DFT results

Within GGA-PBE, FeSeS (#31) (remark: without LO-TO splitting) is found to have a highest-frequency Γ mode without LO–TO splitting of 396 cm^-1.
TiVMnFe (#99) (external pressure of 5 GPa) was studied in DFT-LDA, where its Fermi velocity averaged over the Fermi surface equals 3.491 10⁵ m/s.
Within PBE+D3(BJ), ordered Sn0.5Si0.5O2 (#3) (ε_[100] = -1.5%, uniaxial) is found to have a calculated Eg of 2.29 eV.
Within GFN1-xTB (tight binding), ordered Sn0.3Ge0.4Si0.3 (#8) is found to have an arithmetic mean of the Voigt and Reuss shear moduli of 27.95 GPa, an E_VRH of 73.76 GPa, a Hill-averaged Poisson ratio of 0.320, a Vickers hardness HV from an empirical formula of 4.220 GPa, a polycrystalline P-wave velocity of 4.737 km/s and a transverse sound velocity vt of the polycrystalline aggregate of 2.440 km/s.
LiBa2Mn3O6 (Fmmm) was studied in PBE+U, where its formation energy per atom equals -2.23 eV atom⁻¹.
Si2GeO6 (C222) (at 7.5 GPa) was studied in PBEsol+D3(BJ), where its calculated lowest direct band-gap energy E_dir equals 4.715 eV.
InBN2 (#115) (ε_[110] = +1%, uniaxial) was studied in HSE06@PBE, where its calculated lowest direct band-gap energy E_dir equals 1.764 eV.
Within PET-OMat-S (machine-learned potential), Ti4ZnPbC2 (#187) is found to have a lowest Γ-point phonon frequency excluding acoustic modes (imaginary reported as negative) of 59.08 cm^-1.
Within PET-MAD-S 1.6 (machine-learned potential), Ti2SiGeO8 (#71) (biaxially strained by +1.5% in the (001) plane, cell otherwise fixed) is found to have an E(ε) − E(0) of 9.431 meV/atom and an average of the two in-plane principal stresses (tension taken as positive) of 10.20 GPa.
CsEuCl3 (cesium europium trichloride) (#62) was studied in PBE+U, where its total magnetic moment per atom equals 1.40 μB/atom.
BaCdC2O6 (R-3m) (on the lattice of BaMgC2O6) was studied in WC, where its calculated Eg equals 3.18 eV.
Within GGA-PBE, LiAlSn2P4 (I-4) (at 3 GPa) is found to have an average volume per atom of 22.3 Å³/atom.
Within GGA-PBEsol, B2NP (#156) is found to have a formation energy per atom of -0.34 eV atom⁻¹.
Ta2Nb3C5 (Immm) (-0.75% uniaxial strain along [100]) was studied in PET-OMAD-S (machine-learned potential), where its E(ε) − E(0) equals 0.578 meV/atom and its applied uniaxial stress (σ > 0 for tension) equals -2.288 GPa.
Within GGA-PBE, Sc3AlO6 (#146) (cell parameters taken from AlIn3O6) (remark: doubtful) is found to have a mh* (harmonic average over directions) of 1.264 m0.
Within DFT-LDA, manganese metagermanate ilmenite (ε_[0001] = -2.4%, uniaxial) is found to have a total magnetic moment per atom of 0.00 μB/atom.
Within GGA-PBEsol, a nanosheet of WMo2ReS8 is found to have a DOS within ~0.2 eV of EF of 0.380 states/eV per atom.
Cs3RbClI3 (R-3m) (-1% biaxial strain in the (10-10) plane) was studied in GGA-PBEsol, where its average volume per atom equals 41.8 Å³/atom.
Within CHGNet 0.3.0 (machine-learned potential), rutile (titanium(IV) oxide) is found to have an average volume per atom of 10.7 Å³/atom. As measured, TiO2 (P42/mnm) has a volume of 10.39 Å³/atom (diffraction).
A nanosheet of ordered PtSe0.25S1.75 (+0.5% in-plane biaxial strain) was studied in GGA-PBE (remark: doubtful), where its valence band maximum below the vacuum level equals 6.32 eV.
Hf2WMo3N6 (#156) (ε_[0001] = +1.6%, uniaxial) was studied in PET-OMAD-S (machine-learned potential), where its E(ε) − E(0) equals 4.356 meV/atom and its applied uniaxial stress (σ > 0 for tension) equals 8.261 GPa.
Within GGA-PBEsol, Zr2NS (#166) is found to have a density of 6.470 g cm⁻³, a mean nearest-neighbour distance of 2.364 Å, a lattice parameter a of 3.386 Å, a unit-cell parameter c of 17.72 Å and an average S-site bond length (6 nearest neighbors) of 2.666 Å.
B2AlP2N (#156) was studied in GGA-PBE, where its DOS within ~0.2 eV of EF equals 0.259 states/eV per atom.
Within GGA-PBEsol, PbTa2O6 (lead metatantalate) (#62) (ε_[001] = +0.8%, uniaxial) is found to have a maximum distance from Pb to its first-shell neighbors of 2.739 Å and an average lateral strain of -0.262 %.
Within rVV10, ordered W0.75Mo0.25Se2 (#44) (ε_[001] = +1.5%, uniaxial) is found to have a calculated lowest direct band-gap energy E_dir of 1.193 eV.
In2Ga2AlSb5 (#44) (biaxial ε∥ = -3%, (001) plane) was studied in PBE+D3(BJ), where its average volume per atom equals 30.7 Å³/atom.
Within PBE+D3, Ge2N2O (Imm2) (-1.5% uniaxial strain along [010]) is found to have an average volume per atom of 13.8 Å³/atom. Experimentally, unstrained Ge2N2O (Cmc21) has a volume of 13.68 Å³/atom (diffraction).
NbMo2CN2 (P-6m2) (+0.5% biaxial strain in the (11-20) plane) was studied in GGA-PBEsol, where its lattice strain perpendicular to the (11-20) planes equals -0.267 %.
RbNaF2 (R-3m) was studied in GGA-PBE, where its calculated Eg equals 5.57 eV.
Within revTPSS, YInN2 (P3m1) is found to have an average volume per atom of 13.7 Å³/atom.
CoNi2Si6 (#71) (biaxial ε∥ = -1.5%, (001) plane) was studied in PET-OMat-S (machine-learned potential), where its average volume per atom equals 12.8 Å³/atom.
Within MACE-MPA-0 (machine-learned potential), SnGeSi2O8 (#35) (biaxial ε∥ = -3%, (001) plane) is found to have an average volume per atom of 9.1 Å³/atom.